Simulation summary

Formula & Space group & System & Method & Result & measured \\
\hline
Zr$_4$CN$_3$ & R-3m & - & r²SCAN & hyperbolic window width ΔE 0.00 eV; C* value in CIELAB colour space 57; CIE L* 85; colour coordinate a* 6; CIELAB b* 56; lowest plasma energy ħω_p over all polarisations 5.99 eV & - \\
Li$_4$Ni$_3$Sn$_3$Sb$_2$O$_{16}$ & Cm & - & r2SCAN+U & site magnetic moment (max.) 1.68 Bohr magnetons; magnetisation μ$_{0M}$ 0.00 T; energy change from FM to the most stable non-FM ordering -4 meV per magnetic atom & - \\
WSb$_{14}$O$_{24}$ & P1 & - & HSE & computed band gap 4.16 eV & - \\
Rb2Te2 & P-62m & - & r²SCAN & shear modulus 6 GPa; modulus of elasticity 16 GPa & - \\
Zn$_3$BeS$_4$ & I-42m & - & DD-r2SCANH with spin-orbit coupling & bandgap difference (lowest direct − fundamental, DD-r2SCANH) 0.00 eV & - \\
PbAl$_2$O(BO$_3$)$_2$ & R32 & - & HSE & lattice thermal conductivity along the a axis at 300 K from the Boltzmann transport equation with HSE06 2.36 W m-1 K-1; HSE06 phonon thermal conductivity in the b direction at 300 K from Boltzmann transport theory 2.36 W m-1 K-1; κ$_L$ along c at 300 K (HSE06, phonon BTE) 1.50 W m-1 K-1; phonon mean free path at which the normalized cumulative κ$_L$ reaches 0.5 (BTE with HSE06, T = 300 K) 3.0 nm; HSE06-BTE average κ$_{lat}$ at 300 K with no isotope scattering 2.08 W m-1 K-1; four-phonon scattering fraction for heat-carrying phonons at 300 K (BTE, HSE06) 30.0 % & - \\
Sc3AlO6 & R-3 & - & an optimally tuned hybrid (PBE-based) & computed lowest direct band gap minus fundamental band gap from the optimally tuned hybrid 0.04 eV; tuned fraction of short-range exact exchange 28.5 %; second central moment of the Wannier function used in the tuning procedure 1.03 Å² & - \\
Cu$_2$CdSnSe$_2$S$_2$ & C2 & - & HSE & mean atomic volume 23.1 A^3/atom & - \\
orthorhombic nickel arsenate & - & - & Boltzmann equation in r2SCAN+U & mode-averaged phonon linewidth normalized by frequency at 300 K in r2SCAN with a Hubbard U correction 1.3 % & - \\
monoclinic AsGe$_{2}$Hg$_{2}$P$_{3}$ & C2, no. 5 & temperature: 300, mass of: Hg, mass: 112.4 & Boltzmann equation in r2SCAN+rVV10, with Hg's mass set to 112.4 & κ$_l$,avg (300 K, BTE, r2SCAN, mass of one element modified) 2.81 W m-1 K-1; phonon thermal conductivity κ$_{ph}$ in the highest-κ direction at 300 K, from the Boltzmann equation with r2SCAN and a modified mass for one element 3.03 W m-1 K-1; minimum over directions of the lattice thermal conductivity κ$_l$ at 300 K from r2SCAN Boltzmann transport with mass substitution on one element 2.69 W m-1 K-1; lattice thermal conductivity anisotropy κ$_{max}$/κ$_{min}$ at 300 K with one element's mass changed (BTE, r2SCAN) 1.13; κ$_{lat}$ (avg., isotopically pure, 300 K, r2SCAN-BTE, mass of one element modified) 2.83 W m-1 K-1; mean relative phonon linewidth at 300 K (BTE, r2SCAN, one element's mass changed) 1.73 % & - \\
Li$_5$Ca$_3$Ag$_2$ & P4/mbm & - & isotropic Eliashberg theory in r2SCAN & isotropic Eliashberg T$_c$ (r2SCAN, SOC-corrected where applicable) 0.0 K & - \\
ordered In$_{0.5}$Al$_{0.5}$Sb & P-4m2 & - & r2SCAN+rVV10 & lattice thermal conductivity κ$_a$ at 300 K from r2SCAN BTE calculations 17.39 W m-1 K-1; κ$_{ph}$(300 K) parallel to b from the Peierls–Boltzmann equation at the r²SCAN level 17.39 W m-1 K-1; lattice contribution to the c-axis thermal conductivity at 300 K from Boltzmann transport theory at the r2SCAN level 13.75 W m-1 K-1; r2SCAN BTE mean free path Λ$_{50}$ at 50% thermal conductivity accumulation at 300 K 233.4 nm; r2SCAN-BTE orientationally averaged lattice thermal conductivity at 300 K in the isotopically pure limit 16.30 W m-1 K-1; 4-phonon to total scattering rate ratio τ$_{4ph}$⁻¹/τ$_{tot}$⁻¹ for heat-carrying modes at 300 K (r2SCAN with dispersion correction) 17.6 % & - \\
MoNiP & P-62m & (21-31) surface, no spin & r²SCAN & specific surface energy 2.05 J/m² & - \\
Pr$_4$SiTe$_3$ & I4/mmm & - & r2SCAN+rVV10 & formation energy per atom -1.53 eV per atom & - \\
La2MgPdO6 & P21/c & - & r²SCAN & mean atomic volume 12.3 A^3/atom & - \\
NbN & Fm-3m & - & r²SCAN & root-mean-square Fermi speed ⟨v_F²⟩^(1/2) 9.53 10⁵ m/s; Drude plasma frequency for E ∥ a 9.72 eV; plasma frequency ω$_p$ along b 9.72 eV; plasma frequency along the c axis 9.72 eV & - \\
titanium diantimonide & I4/mcm & - & the bands' velocities (r2SCAN, with PBEsol's spin-orbit correction) & unscreened plasma frequency (r2SCAN, spin-orbit corrected where applicable) 1.57 eV & - \\
tetragonal AgInGeS4 & I-4 & - & r2SCAN+rVV10 & mean atomic volume 24.2 A^3/atom & - \\
Pd$_3$Ag$_5$ & Cmmm & - & r²SCAN & E$_p$,mid/E$_p$,max of the three principal plasma energies 0.99; integrated solar absorptance A$_{sol}$ of an optically flat surface 35 %; T$_{vis}$ (daylight, 10 nm thick film) 34 %; LSPR quality factor −ε′/ε″ (λ = 633 nm) 0.42; R(633 nm) 57 %; reflectance difference between polarizations at 633 nm 2 points & - \\
cobalt(II) telluride & P6$_3$/mmc & - & r2SCAN+rVV10 & site magnetic moment (max.) 1.49 Bohr magnetons; magnetisation μ$_{0M}$ 0.00 T; magnitude of the spin polarization at the Fermi level 0.00 %; energy change from FM to the most stable non-FM ordering -15 meV per magnetic atom & - \\
(331) Heusler Ni$_2$HfAl surface & Fm-3m & spin polarisation off & r²SCAN & specific surface energy 2.14 J/m² & - \\
BaSr$_2$(PO$_4$)$_2$ & R-3m & - & r2SCAN, without spin-orbit coupling, over all directions & electron band mass 1.10 m_0 & - \\
LuMn$_6$AlGe$_5$ & P6mm & - & r²SCAN & shear modulus 86 GPa; modulus of elasticity 211 GPa & - \\
Ba2YNbO6 & Fm-3m & - & r2SCANh & net magnetic moment μ 0.00 μ_B/atom & - \\
barium tritelluride & P-42$_1$m & - & r²SCAN & κ$_L$ along the highest-κ direction at 300 K (r2SCAN, BTE) 0.69 W m-1 K-1 & - \\
(211) FeCo$_8$ surface & I4/mmm & - & r²SCAN & specific surface energy 2.70 J/m² & - \\
Zr$_4$CuP & P4/mcc & - & G₀W₀@r2SCAN & inelastic lifetime τ of 2 eV electrons in the G0W0 approximation 5.0 fs; electron λ$_{inel}$ (2 eV, G₀W₀) 1.6 nm; electron λ$_{inel}$ (5 eV, G₀W₀) 0.3 nm; G0W0 hole lifetime at 2 eV 2.3 fs; hole IMFP at 2 eV (G0W0) 0.6 nm & - \\
Nd$_5$AlTe$_4$ & I4/m & - & r2SCAN+rVV10, harmonic & single-axis r.m.s. atomic displacement √⟨u²⟩ of Te at T = 298 K (r2SCAN with van der Waals correction) 0.0949 Å & - \\
CoPd$_3$Bi$_8$ & P2/m & - & r2SCAN+rVV10 & mean atomic volume 25.3 A^3/atom & - \\
Ca2PN3 & Cmce & - & r2SCAN+U+rVV10 & density 3.41 g/cm³; energy above the convex hull of competing phases -238 meV/atom & - \\
(112) BaPdGa$_6$ surface & P4/mmm & - & r²SCAN & work function φ 3.60 eV & - \\
zinc-blende gallium arsenide & - & - & r²SCAN & shear modulus 48 GPa; modulus of elasticity 117 GPa & shear modulus = 46.6 GPa, Young's modulus = 116 GPa \\